{"compound": "FeNiPt₂", "space_group": "I4/mmm, no. 139", "method": "r²SCAN", "calculated band-gap energy [eV]": 0.0}
{"compound": "Fr₂HgSe", "space_group": "Fm-3m, no. 225", "method": "HSE06", "calculated band-gap energy [eV]": 2.3}
{"compound": "CaHfRh₂", "space_group": "P4/mmm, no. 123", "method": "r²SCAN", "calculated band-gap energy [eV]": 0.0}
{"compound": "RuO4", "space_group": "C2/c", "method": "HSE06", "calculated band-gap energy [eV]": 3.5}
{"compound": "Ba5Sb3O", "space_group": "I4/mcm", "method": "HSE06", "calculated band-gap energy [eV]": 0.6}
{"compound": "alpha-stannous selenide", "space_group": "Pnma, no. 62", "method": "HSE06", "calculated band-gap energy [eV]": 1.0, "observed": "band gap = 0.9 eV (orthorhombic GeS type)"}
{"compound": "CaCo3Ga2", "space_group": "P6/mmm", "method": "r²SCAN", "calculated band-gap energy [eV]": 0.0}
{"compound": "Ga₂Na₇P₅", "space_group": "P2₁/m, no. 11", "method": "HSE06", "calculated band-gap energy [eV]": 1.5}